- GaAlP2 (P-4m2), +0.75% uniaxial strain along [100]: rSCAN average volume per atom 20.4 Å3/atom
- ZrSrO3 (No. 99): DFT (PBE) average volume per atom 14.8 Å3/atom; vs experiment: ZrSrO3 (Pnma): volume 13.79 Å³/atom (diffraction)